DFT results

## Ba2NiPdO6 (space group #164)
PET-OMAD-S (machine-learned potential) results
volume: 13.8 Å³/atom

## Ti3Zn2Ga (space group P4/mmm), -0.75% biaxial strain in the (001) plane
PET-OMat-S (machine-learned potential) results
energy relative to the unstrained cell: 0.541 meV/atom
mean in-plane stress, positive in tension: -0.759 GPa

## WMoIrCo (space group #47), +1.2% biaxial strain in the (001) plane
HISS results
remark: without LO-TO splitting
highest zone-center phonon: 239 cm-1

## HfTi2Os3Al6 (space group #44)
PBEsol+DMFT results
largest lasting moment of a d shell in the paramagnet: 0.054 μB
largest instantaneous moment of a d shell: 1.597 μB

## Au6As2O6SeS (space group R3), on the lattice of Ag6As2O6SeS
MACE-MPA-0 (machine-learned potential) results
lowest optical phonon at the zone centre (negative if imaginary): 31.25 cm⁻¹

## KNaLi2Be4SbP3 (space group #8)
DFT-PBEsol results
density: 2.612 g/cm³
mean distance to the nearest neighbour: 2.385 Å
lattice constant a: 17.22 Å
lattice constant b: 3.800 Å
lattice constant c: 6.590 Å
β of the conventional cell: 105.6 °

## MgCdZn2Te4 (space group #160)
DFT-r2SCAN results
density: 5.123 g/cm³
mean distance to the nearest neighbour: 2.694 Å
lattice constant a: 4.452 Å
lattice constant c: 44.06 Å
mean distance from the Te site to its 4 nearest neighbours: 2.737 Å

## Co2AlSi2 (space group #164), +0.75% biaxial strain in the (10-10) plane
PET-OMat-S (machine-learned potential) results
lowest optical phonon at the zone centre (negative if imaginary): 192.7 cm⁻¹

## CaSiGeO5 (space group C2/c)
r2SCAN+rVV10 results
remark: doubtful
hole mass (harmonic mean over directions): 2.826 m_e

## Sr2Ag2SeTeF2 (space group #99)
TASK results
hole mass (harmonic mean over directions): 0.677 m_e

## Pb4S2SeTe (space group P4mm), +4.5% uniaxial strain along [100], other dimensions held
MS-PBEl results
energy relative to the unstrained cell: 13.21 meV/atom
uniaxial stress, positive in tension: 3.050 GPa

## D03 Ta3W (space group #225)
SOGGA results
density of states within about 0.2 eV of the Fermi level: 1.002 states/eV per atom
mean Fermi velocity: 6.454 10⁵ m/s

## IrPdSi (space group F-43m)
DFT-PBEsol results
formation energy: -0.62 eV/atom

## YbRu2P2 (space group #139)
DFT-PBEsol results
remark: without LO-TO splitting
highest zone-center phonon: 426 cm-1

## V3Zn (space group #123)
DFT-PBEsol results
density of states within about 0.2 eV of the Fermi level: 0.936 states/eV per atom
mean Fermi velocity: 2.663 10⁵ m/s
shear modulus (Hill average): 56.81 GPa
Young's modulus (Hill average): 153.6 GPa
elastic constant C11: 256.6 GPa
elastic constant C12: 146.6 GPa

## Rh3Co (space group #221)
r2SCAN+SOC results
magnetic moment: 0.95 μB/atom

## Zr2Mo (space group P-3m1), on the lattice of Ta2Mo
DFT-r2SCAN results
calculated band gap: 0.00 eV

## MgPd3Ag2 (space group P-3m1)
DFT-PBEsol results
volume: 15.5 Å³/atom

## Ga3AlBN5 (space group #160)
DFT-PBEsol results
volume: 10.1 Å³/atom

## In2Ga2SSe3 (space group #6), -3% biaxial strain in the (001) plane, other dimensions held
r2SCAN+D3(BJ) results
lowest optical phonon at the zone centre (negative if imaginary): 49.05 cm⁻¹

## 4H-Ge (space group P63/mmc), -0.8% uniaxial strain along [11-20]
GFN1-xTB (tight binding) results
volume: 24.3 Å³/atom
lab value: unstrained Ge (Fd-3m): volume 22.64 Å³/atom (298 K, diffraction)

## YNiHgSi2 (space group #119)
MACE-MPA-0 (machine-learned potential) results
elastic constant C44: 37.50 GPa
Poisson's ratio (Hill average): 0.326
longitudinal speed of sound in a polycrystal: 4.475 km/s
transverse speed of sound in a polycrystal: 2.275 km/s
elastic Debye temperature: 291.5 K

## CaAsH (space group #11)
DFT-r2SCAN results
formation energy: -0.83 eV/atom

## Cs2SCl6 (space group #225)
PET-OMAD-S (machine-learned potential) results
longitudinal speed of sound in a polycrystal: 2.876 km/s
transverse speed of sound in a polycrystal: 1.825 km/s
elastic Debye temperature: 193.9 K

## Sc6TaNbO2 (space group #225)
DFT-HSE06 results
calculated band gap: 0.00 eV

## WGeSi (space group #189), on the lattice of RuGeSi
optB88-vdW results
remark: doubtful
density of states within about 0.2 eV of the Fermi level: 0.588 states/eV per atom

## InGa2P2As (space group I-4m2), +1.2% biaxial strain in the (001) plane
optB88-vdW results
energy relative to the unstrained cell: 2.082 meV/atom
mean in-plane stress, positive in tension: 1.189 GPa

## Ti2Pd2NiCuZn2 (space group #115)
vdW-DF3-opt1 results
density of states within about 0.2 eV of the Fermi level: 0.779 states/eV per atom

## double perovskite strontium aluminum tantalate (space group #225), +1% biaxial strain in the (110) plane
PET-OMat-S+D3(BJ) (machine-learned potential) results
energy relative to the unstrained cell: 2.689 meV/atom
mean in-plane stress, positive in tension: 3.531 GPa

## zirconium chloride (space group #121)
vdW-DF-cx results
volume: 31.1 Å³/atom
lab value: ZrCl4 (P2/c): volume 27.82 Å³/atom (diffraction)

## LiIrIn2 (space group #225)
LDA (VWN) results
density of states within about 0.2 eV of the Fermi level: 0.365 states/eV per atom
mean Fermi velocity: 8.917 10⁵ m/s

## VRh (space group Cmmm)
vdW-DF results
remark: without LO-TO splitting
highest zone-center phonon: 292 cm-1